r²SCAN predicts that the La-In-Sn compound LaIn<sub>2</sub>Sn [No. 123] has a minimum over directions of the r2SCAN phonon-limited resistivity ρ at 300 K of 15.61 μΩ cm, a resistivity anisotropy ρ<sub>max</sub>/ρ<sub>min</sub> (r2SCAN) of 1.13, a phonon-limited resistivity at 77 K from the Ziman formula (r2SCAN) of 3.66 μΩ cm, a phonon-limited (1/ρ)(dρ/dT) at T = 300 K from r2SCAN of 0.34 % per K, an electron transport lifetime τ<sub>tr</sub> at 300 K (Drude model, r2SCAN) of 7.1 fs and a ħω_p (r²SCAN) of 6.40 eV.

r²SCAN gives SrBe3O4 [R3] an ε(0) of 8.

r2SCAN+rVV10 gives barium technetium arsenide (BaTc<sub>2</sub>As<sub>2</sub>) [No. 38] a calculated bandgap of 0.0 eV.

GGA-PBEsol gives SrLaPt2Sb2 [P-6m2] a magnetization M of 0.0 Bohr magnetons per atom.

r2SCAN, from the optical spectrum predicts that TiSF [No. 59] has a Drude plasma frequency of 3.61 eV.

PBEsol, with HSE06's band energies gives PbSb2O6-type CaSb<sub>2</sub>O<sub>6</sub> [No. 162] (carriers: electrons) a μ<sub>n</sub> from full matrix elements, maximum over axes of 100 cm² V⁻¹ s⁻¹, an in-plane (basal) mobility of electrons in a uniaxial crystal of 100 cm² V⁻¹ s⁻¹, an electron mobility along the c axis of a tetragonal, trigonal or hexagonal crystal of 66 cm² V⁻¹ s⁻¹, an n-type weighted mobility μ<sub>n</sub>(m<sub>d</sub>*/m<sub>0</sub>)^(3/2) of 24 cm² V⁻¹ s⁻¹, an electron momentum relaxation time of 22 fs and an acoustic-phonon resistivity share ρ<sub>ac</sub>/ρ for electrons (nearest 5%) of 0.0 %.

r2SCAN+rVV10 gives barium cadmium arsenide (Ba<sub>2</sub>Cd<sub>2</sub>As<sub>3</sub>) [No. 12] an average volume per atom of 29 Å^3/atom. Experiment gives Ba2Cd2As3 (C2/m) a volume of 28.50 Å³/atom (170 K, diffraction).

r²SCAN gives cerium vanadium carbide (Ce<sub>2</sub>V<sub>2</sub>C<sub>3</sub>) [No. 12] an average volume per atom of 14 Å^3/atom.

r²SCAN gives RbLiSiF6 [P3m1] a formation energy from the elements of -3.3 eV per atom.

r²SCAN predicts that LiBO<sub>2</sub> [No. 122] has a CBM effective mass of 0.54 m₀.

isotropic Eliashberg theory in PBEsol gives the Li-Tc-Pt compound LiTc<sub>3</sub>Pt<sub>2</sub> [No. 187] a superconducting T<sub>c</sub> within the isotropic approximation to Eliashberg theory of 6.8 K.

HSE gives potassium scandium telluride (KScTe<sub>2</sub>) [No. 166] a calculated smallest direct gap of 2.25 eV.

r²SCAN predicts that the Li-Au-Al compound LiAu<sub>2</sub>Al<sub>2</sub> [No. 164] has an average volume per atom of 17 Å^3/atom.

r²SCAN predicts that ZrNiGe [Pnma] has a magnetization M of 0.0 Bohr magnetons per atom.

r²SCAN gives lithium bismuth vanadium oxide (LiBi<sub>2</sub>VO<sub>6</sub>) [No. 146] a ρ of 7.64 g/cc and an E<sub>coh</sub> per atom of 4.67 eV per atom.

r2SCAN+rVV10 gives K<sub>2</sub>Mg<sub>2</sub>Si<sub>2</sub>O<sub>7</sub> [No. 162] (remark: without LO-TO splitting) a highest optical phonon frequency at Γ of 940 cm^-1.

derived from a calculation of effective masses (r2SCAN on HSE06+D3's structure, without spin-orbit coupling) predicts that tin sulfide (SnS<sub>2</sub>) [No. 7] has an in-plane m*<sub>h</sub>,min (r²SCAN) of 0.62 m₀ and an in-plane hole mass anisotropy m*<sub>max</sub>/m*<sub>min</sub> at the r²SCAN level of 80.7.

r2SCAN+rVV10 gives rubidium chloride (RbCl<sub>3</sub>) [No. 62] a Brillouin figure (n⁷p²/ρv)_max of 1466 10⁻⁹ m² s/kg, a dn_avg/dP of 45.32 10⁻³ per GPa, a highest photoelastic stress coefficient of 126.35 per TPa and a maximum acousto-optical figure of merit n⁶p²/(ρv³) for longitudinal sound waves of 94.82 10⁻¹⁵ s³/kg.

r²SCAN gives calcium gallium telluride (Ca<sub>4</sub>Ga<sub>3</sub>Te) [No. 63] a magnetization M of 0.0 Bohr magnetons per atom.

r²SCAN gives the Ba-Mg-Pd compound BaMg<sub>2</sub>Pd [No. 63] a formation energy from the elements of -0.4 eV per atom.

r²SCAN gives LaTaF8 [P-42m] an energy above the convex hull of competing phases of 12 meV per atom.

GGA-PBEsol gives scandium zirconium nitride (ScZrN<sub>2</sub>) [No. 123] a phonon-limited resistivity along the most conductive direction at 300 K of 9.32 μΩ cm, a ratio of the largest to the smallest principal resistivity of 1.07, a phonon-limited electrical resistivity at 77 K from the Ziman formula of 0.47 μΩ cm, a temperature coefficient of the phonon-limited resistivity at 300 K of 0.49 % per K, a τ<sub>Drude</sub>(300 K) of 11.2 fs and a plasma frequency (PBEsol) of 6.68 eV.

GGA-PBEsol gives barium tantalum niobium oxide (Ba<sub>2</sub>TaNb<sub>4</sub>O<sub>9</sub>) [No. 123] a direction-averaged CLTE (PBEsol, full QHA, T = 300 K) of 6.7 ×10⁻⁶ K⁻¹, a proportion of the expansion from γ > 0 modes offset by γ < 0 modes at 300 K in PBEsol of 1 % and a PBEsol thermal pressure coefficient between 300 and 1000 K of 4.29 MPa/K.

r²SCAN predicts that rubidium iridium lead hydride (RbIrPbH<sub>6</sub>) [No. 216] has a ρ of 6.68 g/cc, an energy above the convex hull of competing phases of 32 meV per atom and an E<sub>coh</sub> per atom of 2.91 eV per atom.